Simulation summary

According to GGA-PBEsol, anti-ThCr2Si2-type La<sub>2</sub>BiO<sub>2</sub> has a volume of 22.8 Å3/atom.
According to GGA-PBEsol, Pt<sub>2</sub>BiSn (P-6m2) has an average DOS within approximately ±0.4 eV of the Fermi level of 0.401 states/eV per atom.
At the r²SCAN level, cubic SrTiO<sub>3</sub> (Pm-3m) shows an electron band mass of 0.60 m0. As measured, SrTiO3 (Pm-3m) has an electron mass of 1.5 mₑ (a cyclotron mass, at a low temperature, by quantum oscillations, on electron-doped single crystals).
At the GGA-PBEsol level, In<sub>4</sub>AsPSb<sub>2</sub> (P222<sub>1</sub>) (2 + 2 superlattice) shows a ρ of 5.487 g/cm³, an average nearest-neighbour interatomic distance of 2.662 Å, a cell parameter a of 6.273 Å, a b lattice parameter of 12.49 Å, a lattice constant c of 6.245 Å and a mean interatomic distance between arsenic and its 4 nearest neighbouring atoms of 2.673 Å.